O21Pb4Se6V2 (space group Fdd2, No. 43) (at the r2SCAN geometry) was studied in LC-ωPBE, where its theoretical minimum direct band gap equals 8.89 eV.
Within DD-RSH-CAM with spin-orbit coupling, tetragonal PbTiO3 (space group P4mm) (on the r2SCAN structure) is found to have a theoretical minimum direct band gap of 4.12 eV.
Within vdW-DF2, marcasite-type ruthenium diarsenide (space group Pnnm, No. 58) is found to have a theoretical minimum direct band gap of 0.66 eV.
When CaO6Sr2W (P21/c) is measured, the band gap is 3.51 eV (double perovskite, powder, optical gap quoted from earlier work). Within MS2, double perovskite CaO6Sr2W (space group P21/c, No. 14) is found to have a theoretical minimum direct band gap of 3.46 eV.
beta-sodium disulphide was studied in r2SCAN+rVV10, where its theoretical minimum direct band gap equals 1.58 eV.
Experiment gives Sr2YTaO6 (P21/c) a band gap of 4.7 eV (powder, diffuse reflectance). Within r2SCAN0, Sr2YTaO6 (space group P21/c) is found to have a theoretical minimum direct band gap of 6.70 eV.
As measured, CsGdTe3Zn (Cmcm) has a band gap of 2.12 eV (orthorhombic, approximate). Within PBE0, CsGdTe3Zn (space group Cmcm, No. 63) (structure relaxed with r2SCAN+rVV10) is found to have a theoretical minimum direct band gap of 2.80 eV.
In the lab, BaSe (Fm-3m) shows a smallest direct gap of 3.66 eV (NaCl structure, 2 K, at X). rock-salt BaSe (space group Fm-3m) (on the r2SCAN+rVV10 structure) was studied in LC-ωPBE, where its theoretical minimum direct band gap equals 7.75 eV.
As measured, GaAs (F-43m) has a band gap of 1.4 eV (cubic, 298 K). gallium monoarsenide (at the r2SCAN geometry) was studied in QSGW with the vertex, where its theoretical minimum direct band gap equals 1.60 eV.
Bi3O4Cl (space group C2/c) was studied in HSEsol, where its theoretical minimum direct band gap equals 3.58 eV.
Experiment gives Tl3TaS4 (I-43m) a band gap of 2.7 eV (optical absorption edge). Tl3TaS4 (space group I-43m) was studied in HSE06, where its theoretical minimum direct band gap equals 3.43 eV.
BaSn2S5 (space group Pccn) (on the r2SCAN+rVV10 structure) was studied in G0W0@r2SCAN, plus r2SCAN's shift by spin-orbit coupling, where its theoretical minimum direct band gap equals 2.84 eV.
When LaGaO3 (Pnma) is measured, the band gap is 4.4 eV (orthorhombic perovskite). Within CAM-B3LYP, orthorhombic LaGaO3 (space group Pnma) (on the r2SCAN structure) is found to have a theoretical minimum direct band gap of 8.62 eV.
BiErO9W2 (space group Pnma, No. 62) was studied in LDA (remark: 4f levels left out), where its theoretical minimum direct band gap equals 2.87 eV.
siderite (iron(II) carbonate) was studied in HSEsol, where its theoretical minimum direct band gap equals 3.51 eV.
Within PBE0, AsCs3Nb2Se11 (space group Cc, No. 9) (structure relaxed with r2SCAN+rVV10) is found to have a theoretical minimum direct band gap of 2.72 eV.
beryllium hexaaluminate (space group P21/c, No. 14) was studied in B3LYP, where its theoretical minimum direct band gap equals 7.75 eV.
dipotassium trimolybdate (space group C2/c, No. 15) was studied in HSEsol, where its theoretical minimum direct band gap equals 4.99 eV.
Within PBE0, matlockite-type SrClF (space group P4/nmm) is found to have a theoretical minimum direct band gap of 8.11 eV.
Within vdW-DF2, dipotassium magnesium dicarbonate (space group R-3m, No. 166) is found to have a theoretical minimum direct band gap of 4.04 eV.
eitelite C2MgNa2O6 was studied in PBE0, where its theoretical minimum direct band gap equals 7.50 eV.
In the lab, BaSnO3 (Pm-3m) shows a smallest direct gap of 3.5 eV (cubic perovskite, approximate). cubic barium metastannate (at the r2SCAN geometry) was studied in evGW0, where its theoretical minimum direct band gap equals 3.64 eV.
CsBa2SnS4Cl (space group P21/c) (on the r2SCAN+rVV10 structure) was studied in HSE06, where its theoretical minimum direct band gap equals 3.77 eV.
In the lab, SrTe (Fm-3m) shows a smallest direct gap of 3.6 eV (optical spectroscopy). rock-salt SrTe (space group Fm-3m) (on the r2SCAN+rVV10 structure) was studied in an optimally tuned hybrid with spin-orbit coupling, where its theoretical minimum direct band gap equals 3.74 eV.
ClNbO8Pb2Se2 (space group P21, No. 4) was studied in r2SCAN0, where its theoretical minimum direct band gap equals 4.84 eV.
monticellite (calcium magnesium orthosilicate) was studied in r2SCANh, where its theoretical minimum direct band gap equals 6.37 eV.
Within r2SCAN0, magnetite (triiron tetraoxide) (space group Fd-3m, No. 227) is found to have a theoretical minimum direct band gap of 2.17 eV.
Within PBE+D3, Cu2Rb2S4Ti (space group P42/mcm, No. 132) is found to have a theoretical minimum direct band gap of 1.85 eV.
paraelectric rubidium dihydrogen orthophosphate (space group I-42d, No. 122) was studied in HSEsol, where its theoretical minimum direct band gap equals 7.36 eV.
Experimentally, PbWO4 (I41/a) has an optical gap of 3.8 eV (Urbach fit of room-temperature absorption edge). Within QSGW, scheelite-type lead tungsten oxide (space group I41/a, No. 88) (at the r2SCAN geometry) is found to have a theoretical minimum direct band gap of 5.91 eV.
Within PBE0, niobium(V) iodide (space group P-1, No. 2) (structure relaxed with r2SCAN+rVV10) is found to have a theoretical minimum direct band gap of 2.06 eV.
Measurements on ZrO2 (P21/c) find a smallest direct gap of 5.3 eV (monoclinic, electron energy loss spectroscopy). Within HSEsol, monoclinic zirconium(IV) oxide (space group P21/c, No. 14) is found to have a theoretical minimum direct band gap of 5.28 eV.